Calculated properties

At the HSE06@PBE level, a two-dimensional crystal of ordered In0.5Ga0.5S (P63mc, no. 186) (3-layer stack) (remark: doubtful) shows an E_vac − E_CBM of 4.88 eV.
At the HSE06@PBE level, a two-dimensional crystal of Hf2ZrS3Se3 (Cm, no. 8) (2-layer stack) shows an E_vac − E_CBM of 4.72 eV.
According to GGA-PBEsol, 1T-Li2MnO2(0001) surface (d_slab = 5.2 Å) (remark: doubtful) has an E_vac − E_CBM of 1.45 eV.
According to WC, a sheet of Al2TeSe (remark: doubtful) has an E_vac − E_CBM of 3.73 eV.
According to WC, the (11-20) surface of wurtzite GaP (P63mc) (7.7 Å film) has an E_vac − E_CBM of 3.89 eV. In the lab, GaP (cubic, F-43m) shows an electron affinity of 4 eV.
According to LDA, ordered Sc0.5Ga0.5N(11-20) surface (R-3m, no. 166) (d_slab = 6.2 Å) has an E_vac − E_CBM of 3.23 eV.
At the r²SCAN level, a two-dimensional crystal of 3R-moly disulfide (R3m, no. 160) (5-layer stack) (remark: doubtful) shows an E_vac − E_CBM of 4.57 eV. Measurements on MoS2 (P63/mmc) find an electron affinity of 4 eV.
At the LDA level, a two-dimensional crystal of alpha-tin(II) oxide (3-layer stack) shows an E_vac − E_CBM of 4.04 eV. Experimentally, SnO (P4/nmm) has an electron affinity of 3.8 eV (printed film about 4 nm thick, UPS).
At the HSEsol level, the (11-20) surface of Cd2SeTe (P3m1) (11.3 Å film) shows an E_vac − E_CBM of 4.12 eV.
According to GGA-PBE, a two-dimensional crystal of tetradymite-type Bi2Se2Te (2-layer stack) has an E_vac − E_CBM of 4.79 eV.
At the PBE+D3(BJ) level, a sheet of In2GaSe2S (Cm) (1 layer) (remark: doubtful) shows an E_vac − E_CBM of 4.23 eV.
According to HSE, ordered In0.5Ga0.5P0.5As0.5(11-20) surface (R3m, no. 160) (d_slab = 6.1 Å) has an E_vac − E_CBM of 4.54 eV.
According to GGA-PBE, the (001) surface of orthorhombic SrSnO3 (Pnma) (11.6 Å film) has an E_vac − E_CBM of 4.67 eV.
At the revTPSS level, ordered Ba0.5Sr0.5Hf0.5Zr0.5O3(1 0 0) surface (I-4, no. 82) (d_slab = 11.7 Å) shows an E_vac − E_CBM of 2.02 eV.
According to GGA-PBE, Ti2N2O(1 1 0) surface (Cmc21, no. 36) (d_slab = 15.4 Å) has an E_vac − E_CBM of 2.56 eV.
According to vdW-DF-C09, zinc-blende indium monoantimonide(1 1 0) surface (d_slab = 11.5 Å) has an E_vac − E_CBM of 3.88 eV. In the lab, it shows an electron affinity of 4.59 eV (single crystal, (110) face, photoelectric threshold minus gap).
At the GGA-PBE level, the (100) surface of CaSrO4 (I422) (9.7 Å film) shows an E_vac − E_CBM of 1.35 eV.
According to HSE, the (0 0 1) face of LiScO2 (lithium scandium oxide) (P41212, no. 92) (d_slab = 4.9 Å) has an E_vac − E_CBM of 1.42 eV.
According to r²SCAN, the (1 0 0) face of TiS2 (titanium disulphide) (Pca21, no. 29) (d_slab = 12.2 Å) has an E_vac − E_CBM of 3.96 eV.
According to HSE06@PBE, ordered ZnS0.5Se0.5(11-20) surface (R3m, no. 160) (d_slab = 7.8 Å) has an E_vac − E_CBM of 3.31 eV.
According to HSE, the (100) surface of Sn2SSe (Pmn21) (6.2 Å film) has an E_vac − E_CBM of 4.21 eV.
At the LDA level, BiSb3S2Te4(0 1 0) surface (Cm, no. 8) (d_slab = 4.2 Å) shows an E_vac − E_CBM of 3.86 eV.
According to LDA, a two-dimensional crystal of tetragonal plumbous oxide (2-layer stack) has an E_vac − E_CBM of 2.87 eV.
At the LDA level, the (0 0 1) face of Ta3N5 (tritantalum pentanitride) (Cmcm, no. 63) (d_slab = 5.1 Å) shows an E_vac − E_CBM of 4.63 eV.
According to GGA-PBEsol, ordered BiSbS1.5Te1.5(0 1 0) surface (Cm, no. 8) (d_slab = 4.1 Å) has an E_vac − E_CBM of 3.58 eV.
According to r²SCAN, rock-salt zinc monoxide(1 1 0) surface (d_slab = 6.0 Å) has an E_vac − E_CBM of 4.87 eV. As measured, ZnO (P63mc) has an electron affinity of 4.5 eV.
At the PBE0@PBE level, a two-dimensional crystal of ordered Hf0.5Zr0.5S1.5Se0.5 (Pm, no. 6) (number of layers: 1) shows an E_vac − E_CBM of 4.46 eV.
According to optB88-vdW, a two-dimensional crystal of ordered SnS1.25Se0.75 (Cm, no. 8) (number of layers: 1) (remark: doubtful) has an E_vac − E_CBM of 5.54 eV.
At the HSEsol level, the (1 1 1) face of vacancy-ordered double perovskite rubidium hexachloropalladate(IV) (d_slab = 11.4 Å) shows an E_vac − E_CBM of 5.21 eV.
At the GGA-PBEsol level, a neutral Se vacancy in a sheet of WSeTe (36-atom cell) (remark: doubtful) shows an E_vac − E_CBM of 4.18 eV.
At the rev-vdW-DF2 level, a two-dimensional crystal of orthorhombic germanium(II) sulfide (Pnma, no. 62) (2-layer stack) shows an E_vac − E_CBM of 3.68 eV. Experimentally, GeS (Pnma) has an electron affinity of 4.11 eV (photoemission ionisation energy minus band gap).
According to LAK, YSc4N5(1 1 0) surface (I4/m, no. 87) (d_slab = 5.1 Å) has an E_vac − E_CBM of 2.47 eV.